DFT results

Ta2AlSe2 [R-3m, #166]
functional: LAK
calculated band gap: 0.00 eV

PbSnO3 [Pnma, #62], P = 6 GPa
functional: OFR2
calculated band gap: 1.99 eV
measured: PbSnO3 (Fd-3m) at ambient pressure: band gap 2.8 eV (powder, UV-vis diffuse reflectance)

MgCdZn4O6 [P3, #143], ε_biax = +1.5% in the (0001) plane
functional: vdW-DF-C09
calculated band gap: 0.99 eV

Ba2MnVO6 [Fm-3m, #225], P = 10 GPa
functional: r2SCAN-L
remark: doubtful
calculated band gap: 0.00 eV

MnPt3Ni4 [P4/mmm, #123], ε_biax = -1% in the (001) plane
functional: HSE06 hybrid DFT
remark: not the ground state
calculated band gap: 0.00 eV

KScSSe [R3m, #160]
functional: LC-ωPBE
calculated band gap: 7.25 eV

V3N [P6_322, #182]
functional: DFT (PBEsol)
calculated band gap: 0.00 eV
measured: V3N (phase not stated): band gap 0 eV (metallic, no gap)

HgCd5Se3Te3 [Pm, #6]
functional: HSE12s
calculated band gap: 0.85 eV